Task: estimate the PBEsol result for AuCu3-type Sn3Th.
Answer: polycrystalline Poisson's ratio ν (Hill average) 0.298, vL (polycrystal) 3.672 km/s, S-wave velocity of the polycrystalline material 1.970 km/s and θD from elastic constants 221.8 K

Q: What does LDA give for Li2InPb (space group Fm-3m)?
A: The polycrystalline Poisson's ratio ν (Hill average) is 0.289, the vL (polycrystal) is 3.116 km/s, the S-wave velocity of the polycrystalline material is 1.698 km/s and the θD from elastic constants is 210.0 K.

Q: What does LDA give for cubic AlSb?
A: The polycrystalline Poisson's ratio ν (Hill average) is 0.274, the HV (empirical estimate) is 4.557 GPa, the vL (polycrystal) is 4.726 km/s, the S-wave velocity of the polycrystalline material is 2.636 km/s and the θD from elastic constants is 286.3 K.
Measurements on AlSb (F-43m) find a Poisson's ratio of 0.26 (polycrystal, 298 K), a Knoop hardness of 4 GPa, a longitudinal speed of sound of 4.85 km/s (298 K), a transverse speed of sound of 2.84 km/s and a Debye temperature of 292 K.

Task: estimate the r2SCAN result for cubic GeMg2.
Answer: polycrystalline Poisson's ratio ν (Hill average) 0.164, vL (polycrystal) 6.249 km/s, S-wave velocity of the polycrystalline material 3.962 km/s and θD from elastic constants 466.7 K
Experiment gives it a Debye temperature of 488 K (calorimetric, specific heat).

Q: What does LDA give for MoNaS3 (space group Pm-3m)?
A: The polycrystalline Poisson's ratio ν (Hill average) is 0.352, the vL (polycrystal) is 6.295 km/s, the S-wave velocity of the polycrystalline material is 3.007 km/s and the θD from elastic constants is 369.5 K.

Task: estimate the PBEsol result for diamond-cubic Ge (space group Fd-3m).
Answer: polycrystalline Poisson's ratio ν (Hill average) 0.212, HV (empirical estimate) 7.235 GPa, vL (polycrystal) 4.984 km/s, S-wave velocity of the polycrystalline material 3.012 km/s and θD from elastic constants 349.4 K
When it is measured, the Poisson's ratio is 0.278 (close to -s12/s11, cube-axis value), the Knoop hardness is 780 kgf/mm² (diamond, 300 K), the longitudinal speed of sound is 5400 m/s, the transverse speed of sound is 3.1 km/s (293 K) and the Debye temperature is 374 K.

Task: estimate the PBEsol result for Ga4PSb3 (space group P-43m).
Answer: polycrystalline Poisson's ratio ν (Hill average) 0.253, HV (empirical estimate) 5.153 GPa, vL (polycrystal) 4.392 km/s, S-wave velocity of the polycrystalline material 2.527 km/s and θD from elastic constants 281.2 K

Q: What does PBE give for CdF3Li (space group Pm-3m)?
A: The polycrystalline Poisson's ratio ν (Hill average) is 0.300, the vL (polycrystal) is 5.022 km/s, the S-wave velocity of the polycrystalline material is 2.684 km/s and the θD from elastic constants is 407.9 K.

Task: estimate the WC result for rock-salt HfC (space group Fm-3m).
Answer: polycrystalline Poisson's ratio ν (Hill average) 0.201, vL (polycrystal) 6.307 km/s, S-wave velocity of the polycrystalline material 3.857 km/s and θD from elastic constants 549.0 K
Experimentally, HfC (Fm-3m) has a Poisson's ratio of 0.166 (NaCl type, 298 K, sample density 11.94 g/cm3, not fully dense) and a Debye temperature of 461 K (NaCl type, 298 K, diffraction, X-ray Debye-Waller factors).